DFT results

| formula | symmetry | lab value | functional | remark | result |
|---|---|---|---|---|---|
| cubic BaF₂ | - | volume 19.86 Å³/atom (diffraction) | rev-vdW-DF2 | - | volume 19.8 Å³ per atom |
| rock-salt RbH | Fm3̄m, cubic | a = 6.037 Å (X-ray diffraction) | vdW-DF2 | - | lattice constant a 6.035 Å |
| In2BP3O12 | P63/m | - | DFT-LDA | - | theoretical least direct gap 4.28 eV |
| tetragonal LaOCl | P4/nmm | formation enthalpy -1011 kJ/mol | rev-vdW-DF2 | - | formation energy -3.39 eV per atom |
| orthorhombic SrH₂ | - | a = 6.382, b = 3.874, c = 7.322 Å (powder X-ray diffraction, on the paper's own axes) | BLYP | - | lattice constant a 6.460 Å; lattice constant b 3.888 Å; lattice constant c 7.390 Å |
| tetragonal BiOI | - | - | PET-MAD, harmonic, on a structure that the potential relaxed and DFT didn't | without LO-TO splitting | highest zone-center phonon 433 cm⁻¹ |
| 3R-ZrCl₂ | - | ZrCl2 (phase not stated): formation enthalpy -120 kcal/mol (single crystal, 298.15 K) | GGA-PBE | - | formation energy -1.72 eV per atom |
| H-phase AlTi₂C | - | - | SCAN | the same as without the splitting, since it is a metal in SCAN | highest phonon at Γ with LO-TO splitting 662 cm⁻¹ |
| marcasite-type FeSe₂ | - | - | LAK | in its own antiferromagnetic order | magnetic moment 0.00 μB per atom |
| cubic SrF2 | Fm-3m | formation enthalpy -1216 kJ/mol (298 K) | r²SCAN | - | formation energy -4.25 eV per atom |
| inverse spinel Fe₂MgO₄ | Imma, orthorhombic | - | r2SCAN+D4 | in the model cell's axes, which needn't be the real crystal's | elastic constant C11 304 GPa; elastic constant C12 109 GPa; elastic constant C13 136 GPa; elastic constant C33 273 GPa; elastic constant C44 98.7 GPa; elastic constant C66 63.2 GPa |
| Co₃V | P6₃/mmc, hexagonal | - | rev-vdW-DF2 | - | formation energy -0.21 eV per atom |
| D022 Ni₃V | - | a = 3.522, c = 7.184 Å (diffraction) | OFR2 | - | lattice constant a 3.484 Å; lattice constant c 7.108 Å |
| CuCs₂Cl₄ | Pnma, orthorhombic | bulk modulus 15 GPa | vdW-DF3-opt2 | - | bulk modulus 16 GPa |
| antifluorite Li₂Te | - | - | AM05 | - | theoretical least direct gap 3.17 eV |
| B2 ScIr | Pm-3m | - | BLYP | - | magnetic moment 0.00 μB per atom |